{"formula": "V₂Rh₉Al", "sg": "P4/mmm, tetragonal", "case": "Zn_{Al} defect, substitution level 1/4", "xc": "r2SCAN+SOC", "energy of substitution [eV]": 1.4}
{"formula": "Y₂NbIr₄Si₃", "sg": "P4̄m2, tetragonal", "case": "Ga_{Si} defect (5-fold site), substitution level 1/12", "xc": "HISS", "D(E) averaged from about 0.4 eV below to about 0.4 eV above E_F [states/eV per atom]": 0.411}
{"formula": "MoRh₂Co", "sg": "I4/mmm, tetragonal", "case": "v_{Rh}⁰ defect, 32-atom cell, chemical potentials of the pure elements", "xc": "r2SCAN", "formation energy [eV]": 2.8}
{"formula": "CaPtGa", "sg": "P6̄m2, hexagonal", "xc": "HSE06", "D(E) averaged from about 0.2 eV below to about 0.2 eV above E_F [states/eV per atom]": 0.481, "Fermi velocity averaged over the Fermi surface [10⁵ m/s]": 7.708}
{"formula": "Mo2W2PdPt7", "sg": "Pmm2", "xc": "mBEEF", "D(E) averaged from about 0.4 eV below to about 0.4 eV above E_F [states/eV per atom]": 0.545}
{"formula": "Fe₁₄CoSi", "sg": "Cmmm, orthorhombic", "case": "v_{Fe}⁰ defect (site 1 of 6), 32-atom supercell", "xc": "r2SCAN", "D(E) averaged from about 0.4 eV below to about 0.4 eV above E_F [states/eV per atom]": 0.560, "spin polarization ratio near the Fermi energy [%]": -40.36, "net spin magnetic moment per cell [Bohr magnetons]": 74.37, "largest local spin magnetic moment μ_spin [Bohr magnetons]": 2.953}
{"formula": "ordered Mg₀.₁₂₅Cd₀.₇₅Zn₀.₁₂₅Se", "sg": "P4̄2m, tetragonal", "case": "v_{Cd}⁰ defect (site 2 of 3), 32-atom supercell", "xc": "PBEsol", "remark": "doubtful: the moment doesn't fit the electron count, so bands are partly filled on this k-mesh", "net spin magnetic moment per cell [Bohr magnetons]": 0.557, "largest local spin magnetic moment μ_spin [Bohr magnetons]": 0.064}
{"formula": "CaTl2Br4", "sg": "C2/m", "case": "(100) surface, 12.2 Å film", "xc": "HISS", "calculated electronic band gap [eV]": 4.6}
{"formula": "Pb2CN2Br2", "sg": "C2/m", "xc": "PET-OMAD-S (machine-learned potential)", "arithmetic mean of the Voigt and Reuss shear moduli [GPa]": 13.54, "Hill-averaged Young's modulus [GPa]": 35.76, "maximum zone-centre vibrational frequency of the computational cell [cm-1]": 1924, "polycrystalline Poisson's ratio ν (Hill average)": 0.321, "polycrystalline longitudinal sound velocity [km s⁻¹]": 2.826, "S-wave velocity of the polycrystalline material [km s⁻¹]": 1.452}
{"formula": "Ti3NbGe8", "sg": "C222", "xc": "PBEsol", "D(E) averaged from about 0.4 eV below to about 0.4 eV above E_F [states/eV per atom]": 0.323}
{"formula": "Ta2Ti2Cu3", "sg": "P3m1", "xc": "r2SCAN+SOC", "D(E) averaged from about 0.4 eV below to about 0.4 eV above E_F [states/eV per atom]": 0.995, "ΔH_mix relative to Ta₄Cu₃ (P6/mmm) and Ti₄Cu₃ (P6/mmm) [meV atom⁻¹]": -3.221}
{"formula": "(110) BaLa₃ surface", "sg": "P4/mmm, tetragonal", "case": "7.9 Å slab", "xc": "HSE06", "D(E) averaged from about 0.2 eV below to about 0.2 eV above E_F [states/eV per atom]": 1.409}
{"formula": "AgGaS2", "sg": "Pna21", "case": "(010) surface, 11.9 Å film", "experimental value": "AgGaS2 (Pna21): band gap 2.7 eV (nanostructure, 295 K, optical absorption)", "xc": "GAM", "calculated smallest valence-to-conduction band gap at the same k-point [eV]": 2.007}
{"formula": "Fe₂CoPd₃", "sg": "P4/mmm, tetragonal", "xc": "vdW-DF-cx", "net magnetization [μB per atom]": 1.5}
{"formula": "Ga2AsSb", "sg": "P21", "case": "(100) surface, 7.6 Å film", "experimental value": "bulk GaAs0.5Sb0.5 (alloy, F-43m): band gap 0.81 eV", "xc": "BEEF-vdW", "remark": "doubtful: the gap is so narrow that the bands may be crossed or inverted", "calculated electronic band gap [eV]": 0.1}
{"formula": "ordered HfS₀.₂₅Se₀.₇₅Te", "sg": "Pm, monoclinic", "xc": "optB88-vdW", "calculated ε(lowest unoccupied) − ε(highest occupied) [eV]": 0.000}
{"formula": "BaAu2Sn", "sg": "P63/mmc", "xc": "TM", "remark": "doubtful: it includes the strain energy of another functional's geometry", "E_f [eV per atom]": -0.5}
{"formula": "TiIrCo₂", "sg": "P4/mmm, tetragonal", "case": "Zr_{Ti} defect, substitution level 1/8", "xc": "r2SCAN", "D(E) averaged from about 0.4 eV below to about 0.4 eV above E_F [states/eV per atom]": 1.004}
{"formula": "Ti6Al2O", "sg": "Fm-3m", "case": "neutral Ti vacancy, 36-atom cell, from the pure elements", "xc": "MACE-MPA-0 (machine-learned potential)", "formation energy [eV]": 2.0}
{"formula": "AuSbTe₂", "sg": "Cmmm, orthorhombic", "case": "I_{Te} defect, substitution level 1/16", "xc": "HSE06", "energy of substitution [eV]": 0.4}
{"formula": "Fe7Pt6Pd", "sg": "P4/mmm", "case": "Ru substituting for Fe (site 1 of 4), 14.3% Ru", "xc": "r2SCAN", "D(E) averaged from about 0.4 eV below to about 0.4 eV above E_F [states/eV per atom]": 0.697, "spin polarization ratio near the Fermi energy [%]": -34.23, "net spin magnetic moment per cell [Bohr magnetons]": 21.57, "largest local spin magnetic moment μ_spin [Bohr magnetons]": 3.200}
{"formula": "Ca₂Au₃InGa₄", "sg": "P4̄m2, tetragonal", "xc": "TM", "D(E) averaged from about 0.4 eV below to about 0.4 eV above E_F [states/eV per atom]": 0.403}
{"formula": "RhTe₆I₃", "sg": "R3̄c, rhombohedral", "case": "Ni_{Rh} defect, substitution level 1/4", "xc": "SCAN+rVV10", "net spin magnetic moment per cell [Bohr magnetons]": 1.002, "largest local spin magnetic moment μ_spin [Bohr magnetons]": 0.872}
{"formula": "Ti4Nb4Rh", "sg": "I4/mmm", "case": "V substituting for Nb, 1 in 12", "xc": "r2SCAN", "D(E) averaged from about 0.4 eV below to about 0.4 eV above E_F [states/eV per atom]": 1.294}
{"formula": "CaAu₂Al", "sg": "R3̄m, rhombohedral", "xc": "MACE-MPA-0 (machine-learned potential)", "remark": "without LO-TO splitting", "ω_max(Γ) [cm-1]": 259}
{"formula": "ordered LiBSe₁.₅S₀.₅", "sg": "C2, monoclinic", "xc": "PBEsol", "total (electronic + ionic) dielectric constant": 9}
{"formula": "LaCoAl₆", "sg": "P4/mmm, tetragonal", "case": "Ga_{Al} defect (5-fold site), substitution level 1/24", "xc": "HSE06", "remark": "doubtful: it includes the strain energy of another functional's geometry", "energy of substitution [eV]": -0.5}
{"formula": "MgCd₅Te₆", "sg": "R3, rhombohedral", "case": "Mn_{Cd} defect (site 1 of 3), substitution level 1/10", "xc": "PBEsol+DMFT", "largest long-lived d-shell local moment in the paramagnetic state [Bohr magnetons]": 4.825, "maximum instantaneous local moment of a d shell [Bohr magnetons]": 4.843}
{"formula": "ZrVSnSe₆", "sg": "Cm, monoclinic", "xc": "N12", "D(E) averaged from about 0.2 eV below to about 0.2 eV above E_F [states/eV per atom]": 0.512, "spin polarization ratio near the Fermi energy [%]": 53.62, "largest local spin magnetic moment μ_spin [Bohr magnetons]": 1.036}
{"formula": "RbSO₄F", "sg": "P1̄, triclinic", "xc": "HSE06", "calculated largest eigenvalue gap in the neighborhood of the Fermi level [eV]": 5.802, "calculated ε(lowest unoccupied) − ε(highest occupied) [eV]": 5.802}
{"formula": "DyAg₂In", "sg": "Fm3̄m, cubic", "xc": "rMS-RPBEl", "D(E) averaged from about 0.2 eV below to about 0.2 eV above E_F [states/eV per atom]": 2.208, "Fermi velocity averaged over the Fermi surface [10⁵ m/s]": 1.467, "spin polarization ratio near the Fermi energy [%]": -81.96, "largest local spin magnetic moment μ_spin [Bohr magnetons]": 4.585}
{"formula": "ZrAu", "sg": "P4/nmm, tetragonal", "case": "Pd_{Au} defect, substitution level 1/16", "xc": "PBEsol", "energy of substitution [eV]": -0.1}